Simulation summary

| Formula | Space group | System | lab value | Theory | Result |
|---|---|---|---|---|---|
| InSiO3 | P-31m, no. 162 | - | - | PBE0-1/3 | calculated band gap 4.87 eV |
| ordered Sn0.5Ge0.5 | C2/m, no. 12 | - | - | r2SCAN meta-GGA | shortest distance from Ge to its first shell of neighbours 2.470 Å; longest distance from Ge to its first shell of neighbours 2.661 Å |
| GaAlSe3 | Cc | on the lattice of GaAlS3 | - | evGW0@PBEsol | calculated band gap 2.39 eV |
| monoclinic HfO2 | P21/c | -3.6% uniaxial strain along [100], other dimensions held | unstrained HfO2 (P21/c): band gap 5.9 eV | TASK | calculated band gap 5.43 eV |
| La2Ag2SiGa | P3m1, no. 156 | - | - | BEEF-vdW | density of states within about 0.2 eV of the Fermi level 0.860 states/eV per atom |
| SnSi5 | P3m1, no. 156 | - | - | GFN1-xTB (tight binding) | lowest optical phonon at the zone centre (negative if imaginary) 51.77 cm⁻¹ |
| PbGeAs2 | I-42d, no. 122 | on the lattice of CdGeAs2 | - | DFT (PBEsol) | calculated band gap 0.00 eV |
| WMo2Re | P4/mmm, no. 123 | - | - | PBEsol+DMFT | largest lasting moment of a d shell in the paramagnet 0.067 μB; largest instantaneous moment of a d shell 1.722 μB; mass enhancement of the quasiparticles 1.054 |
| ordered RbCd0.5Zn0.5Sb | P-6m2, no. 187 | - | - | DFT (PBEsol) | volume 34.8 Å³ per atom |
| ordered ReSTe0.5Se0.5 | Imm2, no. 44 | - | - | r2SCAN meta-GGA | mean distance from Se to its 3 nearest neighbours 2.667 Å |
| VZrS3Se | Cm, no. 8 | - | - | r²SCAN+D3(BJ)-ATM | volume 21.2 Å³ per atom |
| Cu3InSb2 | I4/mmm, no. 139 | - | - | HSE06 hybrid DFT | energy of formation 0.12 eV per atom |
| Ga7NAs6 | R3m, no. 160 | - | - | PBE0 | calculated band gap 0.19 eV |
| CuAgB2S2Se2 | C2 | +1.6% biaxial strain in the (010) plane, other dimensions held | - | HISS | calculated band gap 3.12 eV |
| Zr2Ti2Ru | R-3m | - | - | MACE-MPA-0 (machine-learned potential) | lowest optical phonon at the zone centre (negative if imaginary) 121.9 cm⁻¹ |
| Ti2NbSi2 | P4/mbm, no. 127 | +1.5% uniaxial strain along [110] | - | r2SCAN meta-GGA | mean transverse strain -0.412 % |